First-principles data

Formula & Space group & Case & measured & Theory & Remark & Result \\
\hline
As4S5 & P21/m, #11 & at 2 GPa & - & HSE06+D3(BJ) & - & calculated lowest direct band-gap energy E_dir 2.540 eV \\
NbRhAl2 & P4/mmm, #123 & - & - & DFT-PBEsol & - & C13 137.8 GPa; C33 228.7 GPa; C44 127.2 GPa; ν_H 0.286; longitudinal wave velocity of the polycrystalline aggregate 6.469 km/s; v_t (polycrystal) 3.540 km/s \\
ZrV2B2 & I4/mmm, #139 & - & - & SevenNet-0 (machine-learned potential) & - & C44 71.59 GPa; ν_H 0.389 \\
CsIrO2 & P-3m1 & - & - & DFT-PBEsol & - & min. optical phonon freq. at Γ (imag. as negative) 36.79 cm-1; relative permittivity ε_r (electronic contribution, averaged over directions) 7.563; polarization-averaged long-wavelength refractive index 2.750; Δn (n_e − n_o) -0.268 \\
K2MgGeTe4 & I-42m, #121 & - & - & DFT-PBEsol & - & C13 9.39 GPa; C33 50.72 GPa; C44 8.74 GPa; ν_H 0.268; longitudinal wave velocity of the polycrystalline aggregate 2.755 km/s; v_t (polycrystal) 1.550 km/s \\
TaRu5 & Cmmm, #65 & - & - & MS-B86bl & - & volume per atom 14 A^3/atom \\
NiO2F2 & P-1, #2 & - & - & rVV10 & - & volume per atom 11 A^3/atom \\
RuPdZnGa & F-43m & - & - & DFT-HSE06 & - & density of states within about 0.2 eV of the Fermi energy 0.260 states/eV per atom; average Fermi velocity 8.415 10⁵ m/s \\
Fr2MgH4 & I4/mmm, #139 & - & - & SOGGA & - & effective mass of electrons 0.35 mₑ \\
LaRh2In2B & P4/mmm, #123 & - & - & PET-OMat-S (machine-learned potential) & - & formation enthalpy -0.5 eV/atom \\
K2PdSe2 & Cmc21, #36 & - & - & SevenNet-0 (machine-learned potential) & - & Voigt–Reuss–Hill shear modulus 10.53 GPa; Young's modulus (Voigt–Reuss–Hill average) 27.58 GPa; ν_H 0.310; longitudinal wave velocity of the polycrystalline aggregate 3.112 km/s; v_t (polycrystal) 1.633 km/s; Debye temperature (elastic) 177.3 K \\
Sn2CdO2Cl2 & C2/m, #12 & - & - & DFT-r2SCAN & doubtful: it includes the strain energy of another functional's geometry & formation enthalpy -1.3 eV/atom \\
GaAlP2 & P3m1, #156 & - & - & DFT-r2SCAN & - & volume per atom 20 A^3/atom \\
BaCaAuGa & R3m, #160 & - & - & DFT-PBEsol & - & bulk resistivity at room temperature 57 μΩ·cm \\
Ba2MgTeO6 & Fm-3m & - & highest zone-centre phonon = 724 cm⁻¹ (powder, Raman) & PET-OMat-S (machine-learned potential) & without LO-TO splitting & ω_max(Γ) 677 cm-1 \\
AuTaO3 & R-3c, #167 & - & - & DFT-HSE06 & - & calculated energy band gap 2.1 eV \\